- hexagonal Fe3Ga2 (No. 187): the learned potential PET-OMATPES, at its own relaxed structure and not DFT's volume after relaxation with a machine learning potential 14.09 Å³ per atom, MLIP formation energy (MLIP-relaxed structures) 0.039 eV per atom, formation energy with respect to competing phases, with relaxations and energies from the same ML interatomic potential 159 meV per atom
- NiGe (P63/mmc): the learned potential PET-OMATPES, at its own relaxed structure and not DFT's volume after relaxation with a machine learning potential 13.54 Å³ per atom, MLIP formation energy (MLIP-relaxed structures) -0.172 eV per atom, formation energy with respect to competing phases, with relaxations and energies from the same ML interatomic potential 83 meV per atom [expt.: NiGe (Pnma): volume = 13.40 Å³/atom (diffraction)]
- Cu3GaO3 (R-3): the learned potential PET-MAD, at its own relaxed structure and not DFT's volume after relaxation with a machine learning potential 10.17 Å³ per atom, MLIP formation energy (MLIP-relaxed structures) -0.806 eV per atom, formation energy with respect to competing phases, with relaxations and energies from the same ML interatomic potential 269 meV per atom
- orthorhombic GaTa3N6 (No. 62): the learned potential PET-MAD, at its own relaxed structure and not DFT's volume after relaxation with a machine learning potential 11.68 Å³ per atom, MLIP formation energy (MLIP-relaxed structures) -1.021 eV per atom, formation energy with respect to competing phases, with relaxations and energies from the same ML interatomic potential 123 meV per atom
- Pd3C2 (R-3c): the learned potential PET-MAD, at its own relaxed structure and not DFT's volume after relaxation with a machine learning potential 13.47 Å³ per atom, MLIP formation energy (MLIP-relaxed structures) 0.691 eV per atom, formation energy with respect to competing phases, with relaxations and energies from the same ML interatomic potential 691 meV per atom
- Co3P4 (C2/m): the learned potential PET-OMATPES, at its own relaxed structure and not DFT's volume after relaxation with a machine learning potential 12.08 Å³ per atom, MLIP formation energy (MLIP-relaxed structures) -0.427 eV per atom, formation energy with respect to competing phases, with relaxations and energies from the same ML interatomic potential 91 meV per atom
- Zr4Nb4Al5 (C2/m): the learned potential PET-MAD, at its own relaxed structure and not DFT's volume after relaxation with a machine learning potential 18.73 Å³ per atom, MLIP formation energy (MLIP-relaxed structures) -0.373 eV per atom, formation energy with respect to competing phases, with relaxations and energies from the same ML interatomic potential 68 meV per atom
- triclinic SrCu3O3 (No. 1): the learned potential PET-MAD, at its own relaxed structure and not DFT's volume after relaxation with a machine learning potential 14.10 Å³ per atom, MLIP formation energy (MLIP-relaxed structures) -1.234 eV per atom, formation energy with respect to competing phases, with relaxations and energies from the same ML interatomic potential 83 meV per atom
- Ir3B (Cmcm): the learned potential PET-MAD, at its own relaxed structure and not DFT's volume after relaxation with a machine learning potential 12.43 Å³ per atom, MLIP formation energy (MLIP-relaxed structures) -0.006 eV per atom, formation energy with respect to competing phases, with relaxations and energies from the same ML interatomic potential 172 meV per atom
- orthorhombic Th5Be3Si3 (No. 38): the learned potential PET-MAD, at its own relaxed structure and not DFT's volume after relaxation with a machine learning potential 21.33 Å³ per atom, MLIP formation energy (MLIP-relaxed structures) -0.515 eV per atom, formation energy with respect to competing phases, with relaxations and energies from the same ML interatomic potential 22 meV per atom
- orthorhombic Ti2Zn5Si (No. 55): the learned potential PET-MAD, at its own relaxed structure and not DFT's volume after relaxation with a machine learning potential 14.94 Å³ per atom, MLIP formation energy (MLIP-relaxed structures) -0.146 eV per atom, formation energy with respect to competing phases, with relaxations and energies from the same ML interatomic potential 198 meV per atom
- monoclinic SrScCoRuAg (No. 6): the learned potential PET-OMATPES, at its own relaxed structure and not DFT's volume after relaxation with a machine learning potential 21.68 Å³ per atom, MLIP formation energy (MLIP-relaxed structures) -0.242 eV per atom, formation energy with respect to competing phases, with relaxations and energies from the same ML interatomic potential 97 meV per atom
- Bi2Pd3S6 (P-3m1): the learned potential PET-MAD, at its own relaxed structure and not DFT's volume after relaxation with a machine learning potential 22.58 Å³ per atom, MLIP formation energy (MLIP-relaxed structures) -0.360 eV per atom, formation energy with respect to competing phases, with relaxations and energies from the same ML interatomic potential 94 meV per atom
- SbPS4 (P21/c): the learned potential PET-MAD, at its own relaxed structure and not DFT's volume after relaxation with a machine learning potential 29.46 Å³ per atom, MLIP formation energy (MLIP-relaxed structures) -0.303 eV per atom, formation energy with respect to competing phases, with relaxations and energies from the same ML interatomic potential 13 meV per atom [expt.: SbPS4 (P-1): volume = 25.58 Å³/atom (293 K, diffraction)]
- triclinic CuAg2P (No. 2): the learned potential PET-MAD, at its own relaxed structure and not DFT's volume after relaxation with a machine learning potential 16.32 Å³ per atom, MLIP formation energy (MLIP-relaxed structures) -0.008 eV per atom, formation energy with respect to competing phases, with relaxations and energies from the same ML interatomic potential 57 meV per atom
- Ir2B (Pmmn): the learned potential PET-MAD, at its own relaxed structure and not DFT's volume after relaxation with a machine learning potential 12.40 Å³ per atom, MLIP formation energy (MLIP-relaxed structures) -0.234 eV per atom, formation energy with respect to competing phases, with relaxations and energies from the same ML interatomic potential -19 meV per atom
- tetragonal Ti5As3 (No. 129): the learned potential PET-MAD, at its own relaxed structure and not DFT's volume after relaxation with a machine learning potential 16.33 Å³ per atom, MLIP formation energy (MLIP-relaxed structures) -0.952 eV per atom, formation energy with respect to competing phases, with relaxations and energies from the same ML interatomic potential 86 meV per atom
- orthorhombic Sc2Si2Bi (No. 63): the learned potential PET-MAD, at its own relaxed structure and not DFT's volume after relaxation with a machine learning potential 22.75 Å³ per atom, MLIP formation energy (MLIP-relaxed structures) -0.568 eV per atom, formation energy with respect to competing phases, with relaxations and energies from the same ML interatomic potential 131 meV per atom
- monoclinic CaRuSiSe5 (No. 15): the learned potential PET-MAD, at its own relaxed structure and not DFT's volume after relaxation with a machine learning potential 23.55 Å³ per atom, MLIP formation energy (MLIP-relaxed structures) -0.753 eV per atom, formation energy with respect to competing phases, with relaxations and energies from the same ML interatomic potential 231 meV per atom
- orthorhombic Y4GaN5 (No. 63): the learned potential PET-MAD, at its own relaxed structure and not DFT's volume after relaxation with a machine learning potential 14.35 Å³ per atom, MLIP formation energy (MLIP-relaxed structures) -1.541 eV per atom, formation energy with respect to competing phases, with relaxations and energies from the same ML interatomic potential 172 meV per atom
- trigonal Cu3Bi4 (No. 147): the learned potential PET-MAD, at its own relaxed structure and not DFT's volume after relaxation with a machine learning potential 25.68 Å³ per atom, MLIP formation energy (MLIP-relaxed structures) 0.092 eV per atom, formation energy with respect to competing phases, with relaxations and energies from the same ML interatomic potential 92 meV per atom
- monoclinic Ag2RhHfO5 (No. 4): the learned potential PET-MAD, at its own relaxed structure and not DFT's volume after relaxation with a machine learning potential 12.74 Å³ per atom, MLIP formation energy (MLIP-relaxed structures) -1.567 eV per atom, formation energy with respect to competing phases, with relaxations and energies from the same ML interatomic potential 69 meV per atom
- rhombohedral InNbO3 (No. 160): the learned potential PET-MAD, at its own relaxed structure and not DFT's volume after relaxation with a machine learning potential 13.26 Å³ per atom, MLIP formation energy (MLIP-relaxed structures) -2.194 eV per atom, formation energy with respect to competing phases, with relaxations and energies from the same ML interatomic potential 158 meV per atom
- AuVO4 (P-1): the learned potential PET-OMATPES, at its own relaxed structure and not DFT's volume after relaxation with a machine learning potential 11.98 Å³ per atom, MLIP formation energy (MLIP-relaxed structures) -1.383 eV per atom, formation energy with respect to competing phases, with relaxations and energies from the same ML interatomic potential 55 meV per atom